Calculated properties

Crystal	Symmetry	System	Functional	Calculated band gap Eg [eV]	expt.
4H-zinc sulfide	-	(0001) in-plane biaxial strain of -1.5%	revPBE+D3(BJ)	2.41	unstrained ZnS (4H, P63mc): band gap 3.85 eV
InGa2Sb3As2P4	P1	-	PBEsol	0.00	-
magnesium zinc oxide Mg5Zn2O7	C2/m	-	PBEsol	2.92	-
copper(I) bromide	P63/mmc	-	PBE+D3(BJ)	0.40	CuBr (F-43m): band gap 2.94 eV (298 K)
VBr2	P-3m1	on the lattice of VI2	r2SCANh	3.41	-
Al3As2Sb	P3m1	at the lattice parameters of Ga3As2Sb	PBEsol	0.63	-
ScIn2GaO6	R3	-	PBEsol	2.33	-
magnesium gadolinium germanide MgGd2Ge2	P4/mbm	-	PBE	0.00	-
Ca2AsF	R-3m	at the lattice parameters of Ca2PF	PBE	0.74	-
BiAs5Se2Te7	-	freestanding sheet, at the lattice parameters of BiSb5Se2Te7	LAK	0.51	-
silver indium selenide	I4/mcm	-	PBE	0.00	AgInSe2 (chalcopyrite, I-42d): band gap 1.24 eV (direct)
willemite-II silicon nitride	I-43d	-	revPBE	4.17	Si3N4 (amorphous): band gap 5.0 eV (298 K)
indium aluminum phosphide In3AlP4	I-42m	-	LAK	2.30	In3AlP4 (alloy, P63mc): band gap 2.05 eV (nanostructure, 300 K, cathodoluminescence)
CdZnSi2O6	R3	uniaxial strain ε = +2% along [1-100]	PBEsol	2.93	-
zinc-blende manganese telluride	-	under 3 GPa	PW91	0.00	MnTe (zincblende, F-43m): band gap 3.2 eV (film, s-p bandgap, MBE epilayer, optical reflectance)
Al2PAs	R3m	+2.25% equibiaxial strain in (11-20), other strain components zero	HSE06@PBE	1.99	-